formula & space group & system & functional & remark & result & experimental value \\
\hline
PbGeSi10 & Cm, monoclinic & - & DFT (PBE) & - & volumetric mass density 3.514 g/cm³; mean distance to the closest neighbouring atom 2.383 Å; a 20.64 Å; b-axis length 3.957 Å; lattice parameter c 6.879 Å; conventional unit cell angle β 109.4 degrees & - \\
NbWCo4 & F-43m, cubic & - & DFT (PBEsol) & - & mean atomic volume 11.9 Å³/atom & - \\
Ga2AlAsSb2 & P3m1, trigonal & +1% equibiaxial strain in (0001) & WC & - & mean atomic volume 27.3 Å³/atom & - \\
SnSSe & R3m, rhombohedral & - & PET-OMat-S (machine-learned potential) & - & mean atomic volume 26.1 Å³/atom & - \\
ZrTi2PdSi4 & Pm & - & PET-OMat-S (machine-learned potential) & without LO-TO splitting & maximum zone-center phonon frequency (no LO-TO splitting) 406 cm^-1 & - \\
MgCdSTe & P3m1, trigonal & - & hybrid DFT (HSE06) & - & computed band gap 1.55 eV & - \\
rhombohedral BaTiO3 & - & +2% uniaxial deformation along [0001] & DFT (PBE) & - & lowest zone-center optical phonon frequency (negative if imaginary) 146.3 cm^-1; ⟨ε∞⟩ 5.338; directionally averaged long-wavelength refractive index 2.311 & unstrained BaTiO3 (P4mm): electronic permittivity = 5.76 (square of refractive index); unstrained BaTiO3 (cubic): refractive index = 2.42 (single crystal, above 130 C) \\
Na4H3F & Pm-3m, cubic & -1% uniaxial deformation along [110] & rev-vdW-DF2 & doubtful & reciprocal of the direction-averaged inverse hole effective mass 1.488 m0 & - \\
CdSiP2 & P3m1, trigonal & - & PET-MAD-S 1.6 (machine-learned potential) & - & mean atomic volume 21.9 Å³/atom & - \\
L10 AuCu & - & - & DFT (PBE) & - & bulk modulus 141 GPa & AuCu (alloy, Fm-3m): bulk modulus = 163 GPa ((C11+2C12)/3 from measured elastic constants) \\
L1₂-ordered Pt3Ag & - & - & DFT (PBEsol) & doubtful & mean magnitude of the group velocity on the Fermi surface 4.034 10⁵ m/s & - \\
ScAlO3 & R32, rhombohedral & 4 GPa & MACE-MPA-0 (machine-learned potential) & - & mean atomic volume 10.1 Å³/atom & ScAlO3 (Pnma) at ambient pressure: volume = 9.30 Å³/atom (diffraction) \\